Q: What does PBE+D3(BJ) give for O3-nickel(IV) oxide (+1.2% biaxial strain in the (0001) plane)?
A: The mean atomic volume is 11.1 Å³ per atom.

Task: estimate the GFN1-xTB (tight binding) result for SnPbSi<sub>4</sub>Ge<sub>6</sub> (space group C222).
Answer: mean atomic volume 25.1 Å³ per atom

Task: estimate the DFT (PBEsol) result for LuPtGa<sub>2</sub> (space group P4/mmm).
Answer: mean atomic volume 17.4 Å³ per atom

Task: estimate the LAK result for Ca<sub>2</sub>HfZrO<sub>6</sub> (space group Fm-3m).
Answer: mean atomic volume 13.9 Å³ per atom

In the lab, MgAg (Pm-3m) at ambient pressure shows a volume of 18.16 Å³/atom (diffraction).
Task: estimate the vdW-DF-C09 result for beta′-MgAg (at 8 GPa).
Answer: mean atomic volume 16.3 Å³ per atom

In the lab, BN (P63/mmc) shows a volume of 9.04 Å³/atom (diffraction).
Q: What does GFN1-xTB (tight binding) give for hexagonal boron nitride?
A: The mean atomic volume is 9.2 Å³ per atom.

Q: What does PET-MAD-S 1.6 (machine-learned potential) give for Mg3GaC (space group Pm-3m)?
A: The mean atomic volume is 16.7 Å³ per atom.

In experiments on Sn (I41/amd), the volume is 27.06 Å³/atom (298 K, diffraction).
Q: What does DFT (PBE) give for elemental tin (space group Cmce)?
A: The mean atomic volume is 28.0 Å³ per atom.

Q: What does PET-MAD-S 1.6 (machine-learned potential) give for LiCaPb<sub>2</sub> (space group F-43m)?
A: The mean atomic volume is 27.8 Å³ per atom.

Q: What does DFT (PBEsol) give for Pt<sub>4</sub>AlTlP<sub>3</sub>I<sub>3</sub> (space group P3m1) (-3% uniaxial strain along [0001])?
A: The mean atomic volume is 21.1 Å³ per atom.

When WSi2 (I4/mmm) is measured, the volume is 13.48 Å³/atom (diffraction).
Task: estimate the DFT (PBE) result for hexagonal tungsten silicide.
Answer: mean atomic volume 13.6 Å³ per atom

Q: What does DFT (PBE) give for YBiAl2O6 (space group R32)?
A: The mean atomic volume is 10.7 Å³ per atom.